Calculated properties

| Compound | Symmetry | Case | Functional | Atomic volume [Å^3/atom] | experimental value |
|---|---|---|---|---|---|
| rhombohedral COS | R3m, no. 160 | -1% biaxial strain parallel to (10$\bar{1}$0) | rev-vdW-DF2 | 20.7 | - |
| tetragonal LaFe$_2$CoC | P4/mmm, no. 123 | - | r2SCAN | 14.0 | - |
| orthorhombic ordered CrSeCl$_{0.5}$I$_{0.5}$ | Pmm2, no. 25 | +2% biaxial strain parallel to (001) | r2SCAN+rVV10 | 24.8 | - |
| 87R-SiC | - | +1.6% biaxial strain parallel to (0001) | PBEsol | 10.6 | unstrained SiC (R3m): volume 10.35 Å³/atom (diffraction) |
| orthorhombic SrCu$_2$O$_3$ | Cmmm, no. 65 | - | BEEF-vdW | 14.0 | - |
| tetragonal Sr$_2$LiAl$_7$ | P$\bar{4}$m2, no. 115 | - | OFR2 | 22.0 | - |
| KReF6 | Fm-3m | - | PBEsol | 23.1 | - |
| Rb3K2LiAs2 | R-3m | - | HSE06 | 34.7 | - |
| orthorhombic Zr$_2$CrTi$_2$Mn | Cmcm, no. 63 | - | PET-OMat-S (machine-learned potential) | 16.7 | - |
| antiperovskite Sc3InN | Pm-3m | +1.5% uniaxial strain along [001] | r2SCAN | 17.9 | unstrained Sc3InN (Pm-3m): volume 17.60 Å³/atom (diffraction) |
| cubic PtTi$_7$ | Fm$\bar{3}$m, no. 225 | - | EAM (force field) | 17.4 | - |
| trigonal Fe$_2$Pd | P$\bar{3}$m1, no. 164 | - | HSE12 | 14.0 | - |